First-principles data

- Fe6Mn5Si (space group Immm, orthorhombic): r²SCAN heat of formation 0.15 eV per atom
- Ag2Co3 (space group I4/mmm): PET-OMat-S (machine-learned potential) heat of formation 0.22 eV per atom
- AlRu7 (space group Fm-3m, cubic): PET-OMat-S (machine-learned potential) cell volume per atom 13.9 Å3/atom
- SiBiTe3 (space group P21/m, monoclinic): r²SCAN+rVV10 (remark: doubtful) DOS within ~0.2 eV of EF 0.317 states/eV per atom
- AgGdOTe (space group P4/nmm, tetragonal): GGA-PBEsol cell volume per atom 20.0 Å3/atom
- VTi2ZrC4 (space group C2/m, monoclinic), (001) in-plane biaxial strain of -1.2%: r²SCAN (remark: doubtful: the average over energy may be far from the value at the Fermi level itself, and can even change the other way) DOS within ~0.2 eV of EF 0.264 states/eV per atom
- PbGe2Si5 (space group Pmm2, orthorhombic): GFN1-xTB (tight binding) lowest Γ-point phonon frequency excluding acoustic modes (imaginary reported as negative) 26.12 1/cm
- C14H8Se2 (space group P21/c, monoclinic), external pressure of 1.5 GPa: HSE06+D3 cell volume per atom 10.7 Å3/atom [lab value: C14H8Se2 (P21/c) at ambient pressure: volume 12.07 Å³/atom (298 K, diffraction)]